Calculated properties

When trigonal MgRhF6 (P-3, trigonal) is calculated with r2SCAN, the mass density is 4.181 g cm⁻³, the nearest-neighbor distance averaged over all atoms is 1.911 Å, the lattice parameter along the a axis is 4.942 Å and the c-axis lattice parameter is 13.59 Å. When rock-salt zinc(II) selenide (at a pressure of 2 GPa) is calculated with PBEsol, the atomic volume is 17.9 Å³/atom. When ZnSe (F-43m) at ambient pressure is measured, the volume is 22.76 Å³/atom (diffraction). When monoclinic Au2ZnSiSe2Te2 (C2, monoclinic) is calculated with PBEsol, the CBM effective mass is 0.24 m_0. When In4PAsSb2 (Aem2) is calculated with PBEsol, the ΔE relative to the I-42m configuration is -14.09 meV per atom.